r²SCAN+rVV10 run on Cd5Te4S [R3m] finished: κ_lat along the a axis at 300 K from the phonon Boltzmann equation in r2SCAN = 3.27 W/(m K), b-axis lattice thermal conductivity at 300 K from the Boltzmann transport equation with r2SCAN = 3.27 W/(m K), κ_ph ∥ c (300 K, BTE, r2SCAN) = 2.62 W/(m K), phonon mean-free-path at a normalised accumulated thermal conductivity of 0.5 at 300 K (Peierls–Boltzmann equation, r²SCAN) = 101.0 nm, mean κ_lat at 300 K with no phonon–isotope scattering (r2SCAN phonon BTE) = 3.08 W/(m K), proportion of heat-carrying phonon scattering due to four-phonon interactions in an r2SCAN BTE calculation at 300 K = 33.6 %
r2SCAN run on Y2Ni5Zn12 [R-3m, #166] finished: average volume per atom = 14 A^3/atom
r²SCAN+U run on Ni3V2O8 [Cmce] finished: thermal-conductivity-weighted median phonon mean free path Λ_50 at 300 K (Boltzmann transport, r2SCAN with Hubbard U) = 79.8 nm, Γ_4ph/Γ_total of heat-carrying phonons at 300 K (r2SCAN+U, BTE) = 3.0 %
Boltzmann equation in the hybrid HSE06 run on chalcopyrite MgSiAs2, temperature: 300 finished: orientationally averaged κ_ph at T = 300 K from the BTE with HSE06 force constants = 19.97 W/(m K), κ_L along the lowest-κ direction at 300 K (HSE06, BTE) = 19.94 W/(m K), ratio of largest to smallest principal lattice thermal conductivity at 300 K from the phonon Boltzmann equation at the HSE06 level = 1.00, mean frequency-normalised phonon linewidth at 300 K from HSE06 Boltzmann transport = 0.53 %, off-diagonal share of the lattice thermal conductivity at 300 K in an HSE06 BTE calculation = 0.63 %
Boltzmann equation in the hybrid HSE06, with K's mass set to 1 run on KPt4O8 [C2/m, #12], temperature: 300, mass of: K, mass: 1.0 (remark: without scattering by spins) finished: lattice thermal conductivity along the b axis at 300 K from the Boltzmann transport equation in HSE06 with the atomic mass of one element changed = 83.60 W/(m K), lattice thermal conductivity along the c axis at 300 K (BTE, HSE06) with the atomic mass of one element altered = 17.48 W/(m K)
r2SCAN run on Fe5Ge2 [C2/m] finished: incompressibility = 144 GPa
r2SCAN run on rutile GeO2 [P42/mnm] finished: ion-clamped dielectric constant (r²SCAN) = 3.99; vs measured: electronic permittivity 4.1 (in the basal plane)
r2SCAN run on CoZn3 [I4/mmm, #139] finished: crystallographic density D_x = 8.32 g/cc, ΔE vs. competing phases = 33 meV/atom, E_coh per atom = 2.30 eV/atom, density of states at the Fermi level = 0.14 per eV per atom
r2SCAN run on Ta7Cr [R-3m, #166] finished: average volume per atom = 18 A^3/atom
r²SCAN+rVV10 run on Rb4Hf3S14 [C2/c, #15], (11-1) surface plane finished: IP = 4.5 eV
r2SCAN run on CsSmMnSe3 [Cmcm, #63] finished: crystallographic density D_x = 4.96 g/cc, ΔE vs. competing phases = -10 meV/atom
r²SCAN+rVV10 run on PrBi3Se6 [P21/m, #11], (10-1) surface plane (remark: 4f levels left out) finished: IP = 4.5 eV
HSE06 run on La3AlO6 [R-3] finished: computed lowest direct bandgap = 5.43 eV, crystallographic density D_x = 5.88 g/cc, ΔE vs. competing phases = 164 meV/atom
r2SCAN run on Hf2Se [P63/mmc, #194] finished: shear modulus G = 74 GPa, elastic modulus (E) = 185 GPa
G0W0 with spin-orbit coupling run on α-Zn2V2O7 finished: computed bandgap = 4.8 eV
optB86b-vdW run on PmHCl2 [R3m, #160] (remark: 4f moments left out) finished: total magnetic moment per atom = 0.0 Bohr magnetons per atom
r²SCAN+U run on Ga2VO4 [P4122, #91], temperature: 300, grain: 50 finished: Γ_4ph/Γ_total of heat-carrying phonons at 300 K (r2SCAN+U, BTE) = 2.2 %, thermal-conductivity-weighted median phonon mean free path Λ_50 at 300 K (Boltzmann transport, r2SCAN with Hubbard U) = 181.4 nm, normalised phonon thermal conductivity κ_ph/κ_ph,bulk at grain size d = 50 nm and T = 300 K (r2SCAN+U) = 29.3 %
r²SCAN+rVV10 run on TaCo3Ga2 [P-3m1, #164] finished: ω_p,a = 2.02 eV, ω_p (E ∥ b) = 2.02 eV, c-axis plasma energy ħω_p = 2.32 eV, largest principal plasma frequency = 2.32 eV
HSE06+D3 run on BiRhS [P213, #198] finished: computed bandgap = 1.0 eV
Boltzmann equation in the hybrid HSE06, with Se's mass set to 32.1 run on Mg5SeS4 [I4/mmm], temperature: 300, mass of: Se, mass: 32.1 finished: average lattice thermal conductivity at 300 K from the Boltzmann transport equation (HSE06, mass of one element changed) = 8.45 W/(m K), lattice thermal conductivity along the most conductive direction at 300 K from the Boltzmann transport equation (HSE06, atomic mass of one element changed) = 8.98 W/(m K), lowest directional κ_L at 300 K from the HSE06 phonon Boltzmann transport equation with one element's mass modified = 7.38 W/(m K), κ_L,max/κ_L,min at 300 K (HSE06 phonon BTE, mass of one element altered) = 1.22, mean lattice thermal conductivity κ_l at 300 K from HSE06 Boltzmann transport, with all elements monoisotopic and one assigned a different mass = 8.61 W/(m K), HSE06-BTE average phonon linewidth normalized by frequency at 300 K with mass substitution on one element = 2.17 %
r²SCAN, from the optical spectrum run on HoMn2Ge2 [I4/mmm, #139] finished: plasma frequency of the Drude term = 1.76 eV
r²SCAN+DMFT at 600 K with a fixed double counting, paramagnetic, with an assumed rate for phonons run on Mn3Cu13 [Im-3m, #229], double counting: fixed, bands: r2scan, kelvin: 600 finished: electrical resistivity at 600 K from dynamical mean-field theory = 77 μΩ·cm, S(600 K) from paramagnetic DMFT = 41 μV/K
r2SCAN run on Sr2IrO4 [I4/mmm, #139] finished: average volume per atom = 14 A^3/atom; vs measured: Sr2IrO4 (I41/acd): volume 13.89 Å³/atom (diffraction)
Boltzmann equation in r²SCAN run on Lu2MoO6 [C2/c, #15] finished: Wigner coherence term as a fraction of the total lattice thermal conductivity at 300 K (r2SCAN, Boltzmann transport) = 21.00 %, max/min LTC anisotropy at 300 K (DFT-r2SCAN + BTE) = 1.44, smallest principal value of the lattice thermal conductivity tensor at 300 K calculated with the r²SCAN functional = 2.21 W/(m K), r2SCAN BTE mode-averaged phonon linewidth normalized by frequency at 300 K = 2.60 %, isotropic average of the lattice thermal conductivity tensor at 300 K (Boltzmann transport, r2SCAN meta-GGA) = 2.60 W/(m K)